First-principles data

Calculations on SrMg2Ag2 in I4/mmm, #139 (using the SrMg2Zn2 cell parameters) with hybrid DFT (HSE06) yield a density of states N(E) averaged over approximately E_F ± 0.2 eV of 0.498 states/eV per atom.
Calculations on hcp Ta with OFR2 yield a volume of 18.2 Å³ per atom. As measured, Ta (P-421m) has a volume of 18.44 Å³/atom (295 K, diffraction).
Calculations on TiMoPd4 in C2/m, #12 with DFT (PBEsol) yield an E_f of -0.40 eV per atom.
Calculations on MoNi4Cu in I422 with DFT (PBEsol) yield a volume of 12.3 Å³ per atom.
Calculations on TaCo2Ga in P4/mmm, #123 with v2-sregTM yield a calculated VBM–CBM gap of 0.00 eV.
With hybrid DFT (HSE06), we obtain for Ta5WCo4 in P4/mmm (at 3 GPa) a volume of 14.3 Å³ per atom.
With DFT (PBEsol), we obtain for IrNi5 in C2/m, #12 ([001] axis strained uniaxially by +0.8%) a total magnetic moment per atom of 0.50 μ_B/atom.
With LAK, we obtain for Cr3Al in Pm-3n, #223 a density of states N(E) averaged over approximately E_F ± 0.2 eV of 0.704 states/eV per atom.
Calculations on Li5PO in P4/mmm with DFT (PBEsol) yield a volume of 11.0 Å³ per atom.
Calculations on InAl5P2As4 in P3m1, #156 (-1.5% biaxial strain parallel to (0001), zero out-of-plane strain) with DD-PBE0 yield a calculated VBM–CBM gap of 1.09 eV.
Calculations on chalcopyrite ZnGeAs2 in I-42d, #122 with N12 yield an E_f of -0.14 eV per atom. In experiments on ZnGeAs2 (I-42d), the formation enthalpy is -73.2 kJ/mol, or -0.19 eV/atom.
Calculations on InTaO4 in Cmcm (-2.4% biaxial strain in the (001) plane) with hybrid DFT (HSE06) yield a calculated smallest valence-to-conduction band gap at the same k-point of 5.038 eV, a harmonic average of the effective mass of holes over crystal directions of 1.369 m_0, a strain energy of 9.432 meV/atom and a mean in-plane stress (negative in compression) of -4.159 GPa.
With DFT (LDA), we obtain for TaRu in Cmcm (remark: doubtful: it includes the strain energy of another functional's geometry) an E_f of -0.19 eV per atom.
With hybrid DFT (HSE06), we obtain for AgLa2O3H in Immm a density of states N(E) averaged over approximately E_F ± 0.2 eV of 0.075 states/eV per atom.
With PET-OMat-S (machine-learned potential), we obtain for BaSr2CaS4 in Cmmm, #65 a volume of 28.1 Å³ per atom.
Calculations on WCr4Mo2 in R-3m, #166 with LAK yield a density of states N(E) averaged over approximately E_F ± 0.2 eV of 0.554 states/eV per atom.